Computed values

Compound, Space group, System, Functional, Remark, Result, observed
tetragonal In₂ClBr, "P4/mmm, No. 123", -, MACE-MPA-0 (machine-learned potential), -, volume 31.0 Å³ per atom, -
cubic CoFeCa₂O₆, "Fm3̄m, No. 225", -, PET-OMat-S (machine-learned potential), -, longitudinal speed of sound in a polycrystal 6.834 km/s; transverse speed of sound in a polycrystal 3.546 km/s; elastic Debye temperature 531.7 K, -
trigonal Ga₅AlAs₅Bi, "P3m1, No. 156", -, GGA-PBEsol, doubtful, shear modulus (Hill average) 24.41 GPa; Young's modulus (Hill average) 64.84 GPa; elastic constant C11 94.01 GPa; elastic constant C12 64.57 GPa; elastic constant C13 28.01 GPa; elastic constant C33 136.2 GPa, -
BiSbTe3, C2/m, -, r2SCAN+D3(BJ), -, density 6.985 g/cm³; mean distance to the nearest neighbour 2.905 Å; lattice constant a 15.64 Å; lattice constant b 4.293 Å; lattice constant c 10.14 Å; β of the conventional cell 95.11 °, -
BeZnS2, R3m, +1% biaxial strain in the (0001) plane, MACE-MPA-0 (machine-learned potential), -, volume 17.6 Å³ per atom, -
CsCl-type PdMg, "Pm3̄m, No. 221", -, SevenNet-l3i5 (machine-learned potential), without LO-TO splitting, highest zone-center phonon 199 cm⁻¹, -
GaN (gallium(III) nitride), -, -, GGA-PBE, -, lowest optical phonon at the zone centre (negative if imaginary) 136.4 cm⁻¹; mean electronic relative permittivity 6.033, "electronic permittivity = 5.35 (wurtzite, high-frequency)"
monoclinic CoFeGeSi, "P2₁, No. 4", -, PET-OMat-S (machine-learned potential), -, volume 11.7 Å³ per atom, -
tetragonal Ni₆FeMn, "P4/mmm, No. 123", +1.5% biaxial strain parallel to (001), DFT-LDA, -, density of states within about 0.2 eV of the Fermi level 0.870 states/eV per atom; spin polarisation near the Fermi level -27.68 %; largest spin moment on one atom 3.136 μB, -
orthorhombic Al₂GaN₃, "Immm, No. 71", -, PBE+D3(BJ), -, hole mass (harmonic mean over directions) 0.720 m_e, -
orthorhombic Sn₄InAgAu₂, "Pmn2₁, No. 31", P = 0.5 GPa, r2SCAN meta-GGA, -, density of states within about 0.4 eV of the Fermi level 0.405 states/eV per atom, -
trigonal Al₂GaAs₃, "P3̄m1, No. 164", -, PET-OMat-S (machine-learned potential), -, formation energy -0.13 eV per atom, -
Sn₃GeS₈, -, "sheet, +3% uniaxial strain along the shortest lattice vector, other dimensions fixed", GGA-PBE, -, ionization energy 7.08 eV, -
tetragonal Al₅W₃, "P4/mmm, No. 123", -, GGA-PBE, -, density of states within about 0.2 eV of the Fermi level 0.601 states/eV per atom, -
Mg2ZnN2, I4/mmm, -, GGA-PBE, -, calculated smallest direct gap 0.535 eV, -
CsF, -, sheet, HSE06 hybrid DFT, -, calculated smallest direct gap 5.905 eV, -
YBaCuRuO5, P4mm, -, GGA-PBEsol, -, density of states within about 0.2 eV of the Fermi level 0.421 states/eV per atom; spin polarisation near the Fermi level -0.22 %; largest spin moment on one atom 0.271 μB, -
WAs, I41md, on the lattice of TaAs, DFT-LDA, -, density of states within about 0.2 eV of the Fermi level 0.679 states/eV per atom; mean Fermi velocity 3.878 10⁵ m/s, -
rhombohedral AgAlO₂ (silver aluminum oxide), "R3m, No. 160", P = 4.5 GPa, SevenNet-0 (machine-learned potential), -, volume 10.8 Å³ per atom, AgAlO2 (P63/mmc) at ambient pressure: volume = 11.09 Å³/atom (diffraction)
orthorhombic Ni₃B (trinickel boride), "Pnma, No. 62", uniaxial [010] strain of +1.2%, r2SCAN meta-GGA, -, longest distance from B to its first shell of neighbours 2.303 Å; mean transverse strain -0.406 %, -
rutile GeO2, P42/mnm, started as rutile, GGA-PBE, -, volume 9.8 Å³ per atom, volume = 9.23 Å³/atom (diffraction)
tetragonal Hg₂SSe, "P4̄m2, No. 115", constrained to the Cd₂SSe lattice, GGA-PBEsol, -, lowest optical phonon at the zone centre (negative if imaginary) 12.50 cm⁻¹, -
Hg2ClI, I4mm, +1% uniaxial strain along [110], SevenNet-0+D3(BJ) (machine-learned potential), without LO-TO splitting, highest zone-center phonon 232 cm⁻¹, -
monoclinic V₃WSi₂Ge₂, "Pm, No. 6", -, GGA-PBEsol, -, volume 13.9 Å³ per atom, -